DFT-PBEsol gives In3Al2N4As (R3m) an a of 3.508 Å, a c-axis lattice parameter of 43.78 Å, a ρ of 5.651 g/cm3, an average distance from each atom to its closest neighbor of 2.048 Å, a shortest In–X distance (X in the first shell) of 2.136 Å and a largest In–ligand distance in the first coordination shell of 2.190 Å.

DFT-r2SCAN predicts that rhombohedral Zn₃Al₂S₅Se (R3) (under biaxial strain of -1.5% in the (0001) plane) has an a of 6.537 Å, a c-axis lattice parameter of 18.52 Å, a ρ of 3.557 g/cm3, an average distance from each atom to its closest neighbor of 2.294 Å, a shortest S–X distance (X in the first shell) of 2.259 Å and a largest S–ligand distance in the first coordination shell of 2.373 Å.

DFT-r2SCAN gives rhombohedral Ga₂Al₃P₃As₂ (R3m) (under biaxial strain of -1% in the (0001) plane) an a of 3.886 Å, a c-axis lattice parameter of 48.29 Å, a ρ of 3.653 g/cm3, an average distance from each atom to its closest neighbor of 2.381 Å, a shortest P–X distance (X in the first shell) of 2.362 Å and a largest P–ligand distance in the first coordination shell of 2.376 Å.

DFT-r2SCAN predicts that orthorhombic Ta₂Mo (Cmcm) has an a of 3.231 Å, a lattice parameter b of 13.66 Å, a c-axis lattice parameter of 4.651 Å, a ρ of 14.81 g/cm3 and an average distance from each atom to its closest neighbor of 2.726 Å.

DFT-r2SCAN gives Ag2CO3 (P21/m) (at 10 GPa) an a of 2.946 Å, a lattice parameter b of 9.416 Å, a c-axis lattice parameter of 4.756 Å, a ρ of 6.949 g/cm3, an average distance from each atom to its closest neighbor of 1.594 Å and a shortest C–X distance (X in the first shell) of 1.274 Å. Measurements on Ag2CO3 (P21/m) find a = 4.852, b = 9.553, c = 3.255 Å (diffraction structure refinement, on the paper's own axes). Measurements on Ag2CO3 (P21/m) at ambient pressure find a density of 6077 kg/m³, or 6.077 g/cm³ (298 K).

DFT-r2SCAN predicts that trigonal Mg₂Y₃In (P-3m1) has an a of 5.347 Å, a c-axis lattice parameter of 6.553 Å, a ρ of 4.402 g/cm3 and an average distance from each atom to its closest neighbor of 3.217 Å.

DFT-r2SCAN gives cubic ScRhS (F-43m) an a of 5.897 Å, a ρ of 5.829 g/cm3, an average distance from each atom to its closest neighbor of 2.553 Å and a mean S–neighbor distance (4 nearest neighbors) of 2.553 Å.

DFT-r2SCAN predicts that cubic PtNiAl₂ (Fm-3m) has an a of 5.946 Å, a ρ of 9.723 g/cm3 and an average distance from each atom to its closest neighbor of 2.575 Å.

DFT-r2SCAN gives tetragonal Pd₄Se (P-42₁c) (under biaxial strain of -1% in the (001) plane) an a of 5.219 Å, a c-axis lattice parameter of 5.776 Å, a ρ of 10.65 g/cm3, an average distance from each atom to its closest neighbor of 2.456 Å, a shortest Se–X distance (X in the first shell) of 2.456 Å and a largest Se–ligand distance in the first coordination shell of 2.519 Å. Experimentally, unstrained Pd4Se (P-421c) has a = 5.23, c = 5.643 Å and a density of 10.74 g/cm³ (pycnometry).

DFT-r2SCAN predicts that orthorhombic SnGe₄C (Imm2) (pressurized to 3 GPa) has an a of 3.784 Å, a lattice parameter b of 3.832 Å, a c-axis lattice parameter of 16.42 Å, a ρ of 5.877 g/cm3, an average distance from each atom to its closest neighbor of 2.282 Å and an average of the 4 shortest interatomic distances from the C site of 2.199 Å.

r2SCAN+D3(BJ) gives trigonal ordered HfS₁.₅Se₀.₅ (P-3m1) an a of 7.315 Å, a c-axis lattice parameter of 5.992 Å, a ρ of 6.365 g/cm3 and an average distance from each atom to its closest neighbor of 2.562 Å.

DFT-r2SCAN gives rhombohedral Zn₇Se₂Te₅ (R3m) an a of 4.239 Å, a c-axis lattice parameter of 72.55 Å, a ρ of 5.532 g/cm3 and an average distance from each atom to its closest neighbor of 2.562 Å.

DFT-r2SCAN gives orthorhombic Rh₂Ni₃ (Immm) (under biaxial strain of -1% in the (100) plane) an a of 2.627 Å, a lattice parameter b of 3.569 Å, a c-axis lattice parameter of 12.74 Å, a ρ of 10.62 g/cm3, an average distance from each atom to its closest neighbor of 2.512 Å and a shortest Ni–X distance (X in the first shell) of 2.502 Å.

DFT-r2SCAN gives Sr2ZrTiO6 (C2/m) (-0.8% biaxial strain in the (001) plane) an a of 9.723 Å, a lattice parameter b of 5.625 Å, a c-axis lattice parameter of 5.707 Å, a ρ of 5.331 g/cm3, an average distance from each atom to its closest neighbor of 2.087 Å and a shortest Sr–X distance (X in the first shell) of 2.536 Å.

DFT-r2SCAN predicts that rhombohedral Sc₃Sb₂ (R-3m) has an a of 6.484 Å, a c-axis lattice parameter of 21.33 Å, a ρ of 4.856 g/cm3 and an average distance from each atom to its closest neighbor of 2.894 Å.

DFT-r2SCAN gives monoclinic Ag₂Au₂SnPbO₄ (C2) (under biaxial strain of +1% in the (001) plane) an a of 8.473 Å, a lattice parameter b of 9.194 Å, a c-axis lattice parameter of 6.069 Å, a ρ of 9.456 g/cm3, an average distance from each atom to its closest neighbor of 2.097 Å and a shortest O–X distance (X in the first shell) of 2.042 Å.

r2SCAN+D3(BJ) predicts that monoclinic Sb₃GaSe₂S₂Te₂ (Cm) has an a of 19.79 Å, a lattice parameter b of 4.007 Å, a c-axis lattice parameter of 6.970 Å, a ρ of 5.486 g/cm3, an average distance from each atom to its closest neighbor of 2.614 Å and a lattice parameter β (conventional cell) of 92.26 deg.

DFT-PBEsol predicts that rhombohedral GaAl₂B₂N₅ (R3m) (under biaxial strain of -2.25% in the (0001) plane) has an a of 2.852 Å, a c-axis lattice parameter of 36.16 Å, a ρ of 4.213 g/cm3, an average distance from each atom to its closest neighbor of 1.677 Å, a shortest N–X distance (X in the first shell) of 1.503 Å and a largest N–ligand distance in the first coordination shell of 1.928 Å.

DFT-r2SCAN gives CdBe7S5Se3 (P3m1) (+1% biaxial strain in the (0001) plane) an a of 3.626 Å, a c-axis lattice parameter of 23.78 Å, a ρ of 3.512 g/cm3, an average distance from each atom to its closest neighbor of 2.166 Å, a shortest Be–X distance (X in the first shell) of 2.084 Å and a largest Be–ligand distance in the first coordination shell of 2.235 Å.

DFT-r2SCAN predicts that tetragonal Mg₂PtRhCu₄ (I4/mmm) has an a of 5.278 Å, a c-axis lattice parameter of 7.689 Å, a ρ of 9.316 g/cm3 and an average distance from each atom to its closest neighbor of 2.639 Å.

DFT-r2SCAN predicts that In3GaP3As (R3m) has an a of 4.131 Å, a c-axis lattice parameter of 40.65 Å, a ρ of 4.827 g/cm3 and an average distance from each atom to its closest neighbor of 2.497 Å.

DFT-r2SCAN gives B3 magnesium sulfide an a of 5.662 Å, a ρ of 2.062 g/cm3, an average distance from each atom to its closest neighbor of 2.452 Å and a mean S–neighbor distance (4 nearest neighbors) of 2.452 Å. Experiment gives it a = 5.62 Å (zincblende). Experiment gives MgS (cubic, Fm-3m) a density of 2.68 g/cm³ (theoretical density).

DFT-PBEsol gives rhombohedral Pb₄SnSSe₄ (R3m) an a of 4.264 Å, a c-axis lattice parameter of 52.23 Å, a ρ of 7.848 g/cm3 and an average distance from each atom to its closest neighbor of 3.000 Å.

DFT-r2SCAN predicts that tetragonal GaAl₅P₆ (P-4m2) has an a of 3.868 Å, a c-axis lattice parameter of 16.40 Å, a ρ of 2.643 g/cm3 and an average distance from each atom to its closest neighbor of 2.368 Å.

DFT-r2SCAN predicts that tetragonal La₁₀CuAu (I4/mmm) has an a of 5.320 Å, a c-axis lattice parameter of 27.90 Å, a ρ of 6.938 g/cm3 and an average distance from each atom to its closest neighbor of 3.444 Å.

DFT-r2SCAN gives Ca2CuO3 (Immm) (+1% uniaxial strain along [001]) an a of 3.242 Å, a lattice parameter b of 3.769 Å, a c-axis lattice parameter of 12.22 Å, a ρ of 4.264 g/cm3, an average distance from each atom to its closest neighbor of 2.057 Å and a shortest O–X distance (X in the first shell) of 1.885 Å. As measured, Ca2CuO3 (Immm) has a = 3.259, b = 3.779, c = 12.239 Å (diffraction, on the paper's own axes). As measured, unstrained Ca2CuO3 (Immm) has a density of 4.21 g/cm³ (single crystal, X-ray density).

DFT-r2SCAN predicts that V2Pt3Zn (P4/mmm) has an a of 2.728 Å, a c-axis lattice parameter of 11.34 Å, a ρ of 14.81 g/cm3 and an average distance from each atom to its closest neighbor of 2.683 Å.

r2SCAN+D3(BJ) gives CdI2-type hafnium disulfide an a of 3.620 Å, a c-axis lattice parameter of 5.864 Å, a ρ of 6.054 g/cm3, an average distance from each atom to its closest neighbor of 2.534 Å and a mean Hf–neighbor distance (6 nearest neighbors) of 2.534 Å. As measured, it has a = 3.635, c = 5.837 Å (octahedral coordination) and a density of 6 g/cm³ (hexagonal).

DFT-HSE06 gives orthorhombic Li₄CuNCl₂ (Immm) an a of 3.648 Å, a lattice parameter b of 5.909 Å, a c-axis lattice parameter of 11.60 Å, a ρ of 2.340 g/cm3 and an average distance from each atom to its closest neighbor of 2.078 Å.

DFT-HSE06 predicts that monoclinic KRbMg₃GeP₄ (P2) (uniaxial [001] strain of -2.4%) has an a of 5.984 Å, a lattice parameter b of 5.989 Å, a c-axis lattice parameter of 7.473 Å, a ρ of 2.604 g/cm3, an average distance from each atom to its closest neighbor of 2.669 Å and a shortest P–X distance (X in the first shell) of 2.393 Å.

DFT-HSE06 predicts that rhombohedral CdHgZn₂S₄ (R3m) has an a of 3.994 Å, a c-axis lattice parameter of 39.52 Å, a ρ of 5.221 g/cm3 and an average distance from each atom to its closest neighbor of 2.401 Å.

DFT-r2SCAN gives orthorhombic Ge₅Si₂C (Cmm2) (pressurized to 12 GPa) an a of 7.261 Å, a lattice parameter b of 7.300 Å, a c-axis lattice parameter of 5.137 Å, a ρ of 5.261 g/cm3, an average distance from each atom to its closest neighbor of 2.101 Å and a shortest C–X distance (X in the first shell) of 1.939 Å.